Simulation summary

Q: What does DFT-r2SCAN give for O4PtSrZn (P2/m, #10)?
A: The electron band mass is 1.23 mₑ.

Task: estimate the DFT-r2SCAN result for As2Cu2EuSr (P-3m1, #164) (on the lattice of SrCaCu2As2).
Answer: net magnetization 1.17 μ_B/atom

Task: estimate the vdW-DF3-opt2 result for AuBr3 (auric bromide) (R-3m, #166).
Answer: average volume per atom 29.8 A^3/atom
Experiment gives AuBr3 (P21/c) a volume of 30.66 Å³/atom (diffraction).

Task: estimate the r²SCAN+SOC result for HgInPTe (R3m, #160).
Answer: average volume per atom 29.9 A^3/atom